Computed values

W2Nb3 (I4/mmm) by r2SCAN-L → density of states within about 0.2 eV of the Fermi level 0.875 states/eV per atom
HfSc2In (P4/mmm) by DFT (r2SCAN) → volume 22.8 Å³/atom
Al5NbTaTi (P4/mmm) by hybrid DFT (HSE06) → density of states within about 0.2 eV of the Fermi level 0.221 states/eV per atom, shear modulus (Hill average) 84.04 GPa, Young's modulus (Hill average) 208.5 GPa, elastic constant C11 207.4 GPa, elastic constant C12 141.8 GPa, elastic constant C13 65.70 GPa
CdCaAsCl (R-3m) by rVV10 → bulk modulus 41 GPa
AgCuNb3 (I4mm) by DFT (r2SCAN) → density 8.968 g/cm³, mean distance to the nearest neighbour 2.761 Å, mean distance from Cu to its 14 nearest neighbours 2.947 Å, mean distance from Ag to its 14 nearest neighbours 2.979 Å
MoTiAl2 (P4/mmm) by TM → volume 15.3 Å³/atom
Ti2MoZrSi4 (Pm) by hybrid DFT (HSE06) → density of states within about 0.2 eV of the Fermi level 0.387 states/eV per atom
Al3Ni2Rh (P-3m1) by DFT (r2SCAN) → volume 12.3 Å³/atom
Zn4AgAu3 (R-3m), P = 10 GPa by AM05 → density of states within about 0.2 eV of the Fermi level 0.225 states/eV per atom
tetragonal SrTiO3 (I4/mcm), +2% uniaxial strain along [100] by rigid-ion Morse (force field) (remark: doubtful) → volume 12.2 Å³/atom; vs expt.: unstrained SrTiO3 (I4/mcm): volume 11.84 Å³/atom (diffraction)
Ag3Li5 (Cmmm) by DFT (r2SCAN) → volume 16.0 Å³/atom
Ba3PdO4 (I4/mmm) by hybrid DFT (HSE06) (remark: doubtful) → hole mass (harmonic mean over directions) 1.761 m_e